crystal; space group; observed; theory; HSE06 band gap [eV]
AgHg2SbI2; I-42d; -; HSE06; 1.19
MgCd2TeO6; P21/c; -; HSE06; 3.35
MgMnB4; Pbam; -; HSE06; 0.31
monoclinic NiP2; C2/c; optical gap = 0.73 eV (300 K, direct); HSE06; 1.21
WI2F6; Fmmm; -; HSE06; 0.00
Ag4VO4; I-4; -; HSE06; 0.00
Bi2O2Te; I4/mmm; -; HSE06; 0.33
Cs2P2Se6; Immm; -; HSE06; 1.81
HgAs2O6; P-31m; -; HSE06; 2.64
Sr2Ge2SeS3; P21; -; HSE06; 2.24
monoclinic AgO; -; band gap = 1.0 eV (lower end of a quoted experimental range); HSE06; 0.87
RaPoO3; Pm-3m; -; HSE06; 0.00
β-BaZn2As2; I4/mmm; band gap = 0.23 eV (tetragonal ThCr2Si2-type (beta), ceramic, four-probe dc conductivity); HSE06; 0.28